Calculated properties

Q: What does PBE0@PBE give for rock-salt SrTe (+2% strain along the [111] axis, no transverse cell relaxation)?
A: The computed smallest direct gap is 4.024 eV.
When unstrained SrTe (Fm-3m) is measured, the smallest direct gap is 3.6 eV (optical spectroscopy).

Task: estimate the PET-OMat-S (machine-learned potential) result for Ti2NbGe6 [C222] (-1% biaxial strain in the (010) plane).
Answer: strain-induced change in total energy 3.125 meV/atom and mean in-plane stress σ∥ (positive = tensile) -3.072 GPa

Q: What does r2SCAN give for monoclinic VAgOF4 [P21/c]?
A: The magnetic moment is 0.00 μB/atom.

Q: What does PBEsol give for trigonal MoHfN2 [P-3m1] (under biaxial strain of -1.6% in the (11-20) plane)?
A: The density of states within about 0.2 eV of the Fermi energy is 0.300 states/eV per atom and the ⟨vF⟩ is 3.656 10⁵ m/s.

Q: What does r2SCAN give for orthorhombic CuMg2 [Fddd]?
A: The density of states within about 0.4 eV of the Fermi energy is 0.310 states/eV per atom.

Task: estimate the PBE result for Hf3VCN3 [I4mm] (remark: doubtful).
Answer: crystal density 11.65 g/cc, average nearest-neighbor distance ⟨dNN⟩ 2.195 Å, unit-cell edge length a 4.500 Å, unit cell dimension c 9.019 Å and average nearest-neighbor distance at the 6-coordinate V site 2.257 Å

Task: estimate the r2SCAN result for tetragonal Sn2RbCsI6 [P4/mmm] (remark: doubtful: it includes the strain energy of another functional's geometry).
Answer: E_f -1.15 eV/atom

Q: What does PBE+U give for rhombohedral Ti2Gd6B5 [R-3m]?
A: The maximum local spin moment is 7.000 μ_B.

Q: What does PET-OMAD-S (machine-learned potential) give for In2AsSb [R-3m] (+1% biaxial strain in the (10-10) plane)?
A: The average volume per atom is 25.2 Å^3/atom.

Task: estimate the PBEsol result for cubic PtIrMo6 [Pm-3].
Answer: average volume per atom 15.2 Å^3/atom

Q: What does rev-vdW-DF2 give for Pb4SnSeTe4 [P4mm]?
A: The average volume per atom is 30.8 Å^3/atom.

Q: What does MACE-MPA-0 (machine-learned potential) give for TlGaTeSe [P4/mbm]?
A: The maximum zone-centre phonon frequency ω_max of the modelled cell is 230.4 cm^-1 and the energy relative to the ordered Ima2 structure is -7.795 meV/atom.

Q: What does PET-OMat-S (machine-learned potential) give for rhombohedral Mo3W5 [R32]?
A: The average volume per atom is 16.3 Å^3/atom.

Task: estimate the PET-OMat-S (machine-learned potential) result for hexagonal WSbI [P-6m2] (remark: doubtful: it includes the strain energy of another functional's geometry).
Answer: E_f 0.60 eV/atom

Q: What does r2SCAN give for Mg4GeSiO8 [F-43m]?
A: The computed smallest direct gap is 4.841 eV.

Q: What does AM05 give for orthorhombic Ru4NbMoTi2 [Pmmm]?
A: The density of states within about 0.2 eV of the Fermi energy is 0.844 states/eV per atom.

Task: estimate the HSE06@PBE result for trigonal AlSbO4 [P3121] (under biaxial strain of +3% in the (0001) plane, other dimensions fixed).
Answer: computed energy band gap 4.40 eV

Task: estimate the PBE result for trigonal Ag3HBr2 [P-3m1].
Answer: average volume per atom 19.7 Å^3/atom

Q: What does HSE06 give for hexagonal Sc2MgC2 [P-6m2]?
A: The computed smallest direct gap is 0.706 eV.

Q: What does PBEsol give for triclinic Zr2CN [P-1]?
A: The average volume per atom is 12.4 Å^3/atom.

Q: What does PBE give for LiInO2 [I41/amd]?
A: The lowest zone-centre optic mode frequency (negative when imaginary) is 136.2 cm^-1.

Task: estimate the SCAN result for cubic NiMo3 [Pm-3m].
Answer: density of states within about 0.2 eV of the Fermi energy 0.774 states/eV per atom and ⟨vF⟩ 5.378 10⁵ m/s

Q: What does r2SCAN give for cubic TaSTe [F-43m] (remark: doubtful)?
A: The density of states within about 0.4 eV of the Fermi energy is 0.630 states/eV per atom.

Task: estimate the HSE06 result for 1T-HfS2.
Answer: computed energy band gap 1.64 eV
Experiment gives it a band gap of 2.0 eV (indirect).

Q: What does PBEsol give for cubic Ta [Im-3m]?
A: The density of states within about 0.2 eV of the Fermi energy is 1.356 states/eV per atom and the ⟨vF⟩ is 5.894 10⁵ m/s.

Task: estimate the PBEsol result for triclinic TiSi2GeO8 [P-1] (external pressure of 4 GPa).
Answer: reciprocal of the direction-averaged inverse hole effective mass 1.439 m₀

Q: What does LDA give for antifluorite K2Se [Fm-3m]?
A: The CBM effective mass is 0.30 m₀.

Q: What does PBE+D3(BJ) give for W2Sn2S3Se5 [P3m1]?
A: The crystal density is 7.184 g/cc, the average nearest-neighbor distance ⟨dNN⟩ is 2.590 Å, the unit-cell edge length a is 3.429 Å, the unit cell dimension c is 24.88 Å and the average nearest-neighbor distance at the 6-coordinate Sn site is 2.671 Å.

Q: What does r2SCAN give for tetragonal AlGaTi6C2 [P4/mmm]?
A: The E_f is -0.72 eV/atom.

Task: estimate the PBE result for monoclinic ZrO2 [P21/c] (uniaxial strain ε = +1% along [001]) (remark: doubtful).
Answer: reciprocal of the direction-averaged inverse hole effective mass 2.442 m₀

Task: estimate the PBEsol result for NiInSn [Amm2].
Answer: E_f -0.08 eV/atom

Q: What does PBEsol give for tetragonal NiTiSi4 [P4/mmm] (constrained to the CoNiSi4 lattice)?
A: The average nearest-neighbor distance ⟨dNN⟩ is 2.256 Å and the average nearest-neighbor distance at the 8-coordinate Ti site is 2.396 Å.